FeNiO2 in Imma was studied in LDA (remark: doubtful: it includes the strain energy of another functional's geometry), where its energy relative to the R-3m order equals 4.565 meV/atom.
CaF2 in P4_2/mnm (+2.4% (001) biaxial strain) was studied in PBE, where its energy relative to the unstrained cell equals 5.634 meV/atom and its mean in-plane stress, positive in tension equals 2.297 GPa.
cubic MoBaO3 was studied in PBEsol, where its density of states within about 0.2 eV of the Fermi level equals 0.367 states/eV per atom, its shear modulus (Hill average) equals 97.43 GPa, its Young's modulus (Hill average) equals 251.5 GPa, its elastic constant C11 equals 344.7 GPa, its elastic constant C12 equals 128.1 GPa and its elastic constant C44 equals 90.79 GPa. Experiment gives it a shear modulus of 94 GPa (cubic perovskite).
Within PBE, SnZnO2 in Pm (+0.75% (001) biaxial strain) is found to have a lattice constant a of 3.624 Å, a lattice constant b of 3.464 Å, a lattice constant c of 5.201 Å, a density of 5.680 g/cm³, a mean distance to the nearest neighbour of 2.039 Å and a shortest distance from O to its first shell of neighbours of 1.990 Å.
Within PBE, SnZnO3 in Pnma is found to have an energy relative to the R3c structure of 41.01 meV/atom.
ZrSi2O6 in C222 was studied in r²SCAN, where its calculated band gap equals 5.59 eV.
Ni3PtPd3Fe in P-4m2 was studied in PET-OMat-S (machine-learned potential), where its bulk modulus equals 178 GPa.
Within HSE06@PBE, Ga2CS in R3m (+1% [0001] uniaxial strain) is found to have a calculated band gap of 1.69 eV.
NbInO2Te2 in P2_1 (-2% [001] uniaxial strain) was studied in PBEsol, where its energy relative to the unstrained cell equals 2.102 meV/atom and its uniaxial stress, positive in tension equals -1.504 GPa.
SbBN2 in P3m1 was studied in vdW-DF, where its energy of formation equals 0.33 eV/atom.
A two-dimensional (2D) nanosheet of PtHfSe4 was studied in PBEsol, where its calculated band gap equals 0.16 eV.
Within PET-MAD-S 1.6 (machine-learned potential), PbY3C in Pm-3m is found to have a volume of 23.7 Å³/atom.
Mo2TiS3Se3 in P3m1 was studied in LDA, where its density of states within about 0.2 eV of the Fermi level equals 0.192 states/eV per atom.
Within PBE, B13Si2 in R-3m is found to have a bulk modulus of 152 GPa.
IrPt3Si4 in Pm (-1.5% (001) biaxial strain) was studied in PBE, where its lattice constant a equals 5.469 Å, its lattice constant b equals 3.556 Å, its lattice constant c equals 6.105 Å, its density equals 12.44 g/cm³, its mean distance to the nearest neighbour equals 2.420 Å and its shortest distance from Pt to its first shell of neighbours equals 2.408 Å.
Within r2SCAN+D3(BJ), Zn2CdTe3 in P3m1 is found to have a shear modulus (Hill average) of 20.67 GPa, a Young's modulus (Hill average) of 54.26 GPa, an elastic constant C11 of 78.93 GPa, an elastic constant C12 of 32.89 GPa and an elastic constant C13 of 29.84 GPa.
SnHgAgMg in F-43m was studied in revPBE+D3(BJ), where its density of states within about 0.2 eV of the Fermi level equals 0.481 states/eV per atom and its mean Fermi velocity equals 10.33 10⁵ m/s.
Within PBEsol, CuNiCo in Cm is found to have a lattice constant a of 9.117 Å, a lattice constant b of 2.459 Å, a lattice constant c of 5.941 Å, a density of 9.367 g/cm³, a mean distance to the nearest neighbour of 2.421 Å and a β of the conventional cell of 105.3 °.
AgCuPdSn in Pmm2 was studied in PBEsol, where its volume equals 16.0 Å³/atom.
CuAgS2 in P2_1/c (+1.2% (001) biaxial strain) was studied in PBE, where its volume equals 20.1 Å³/atom.
Al2AsSb in P3m1 was studied in PBEsol, where its lowest optical phonon at the zone centre (negative if imaginary) equals 35.47 cm⁻¹.
Within PBEsol, Zn4HfLa2Ca in R-3m is found to have an energy of formation of -0.16 eV/atom.
NaH2OCl in Cmcm (at 1.5 GPa) was studied in PBEsol, where its lattice constant a equals 7.815 Å, its lattice constant b equals 8.136 Å, its lattice constant c equals 8.154 Å, its density equals 1.959 g/cm³, its mean distance to the nearest neighbour equals 1.475 Å and its shortest distance from O to its first shell of neighbours equals 0.995 Å.
Within PBEsol, WNbTa2O8 in Imm2 (+1.6% (001) biaxial strain) is found to have a strain normal to the (001) plane of -1.604 %.
Within PBEsol, Al3PAsSb in P3m1 is found to have an energy of formation of -0.31 eV/atom.
Within rVV10, NiCoFe2 in P4/mmm is found to have a density of states at the Fermi level of 1.312 states/eV per atom, a mean Fermi velocity of 2.099 10⁵ m/s, a spin polarisation near the Fermi level of -79.98 % and a largest spin moment on one atom of 2.648 μB.
CaSO4 in F-43m (-1% uniaxial strain along [111]) was studied in PBEsol+D3(BJ), where its energy relative to the unstrained cell equals 0.125 meV/atom and its uniaxial stress, positive in tension equals -0.155 GPa.
W3MoS7Se in P3m1 (-1% uniaxial strain along [1-100]) was studied in PBE+D3(BJ) (remark: doubtful), where its mean electron mass equals 0.57 m_e.
Within PBE+D3(BJ), 6H-CdI2 in P-3m1 (-3% (0001) biaxial strain) is found to have a volume of 34.1 Å³/atom. In the lab, unstrained CdI2 (P3m1) shows a volume of 35.48 Å³/atom (diffraction).
Ga2InBN4 in Cm (20 GPa) was studied in LAK, where its mean electron mass equals 0.29 m_e.
Zr4CAs4 in I4/mmm (-3.6% (001) biaxial strain) was studied in PET-OMat-S (machine-learned potential), where its volume equals 25.6 Å³/atom.
Mn3K2Si5O14 in P-1 was studied in PBE+U, where its largest spin moment on one atom equals 4.580 μB.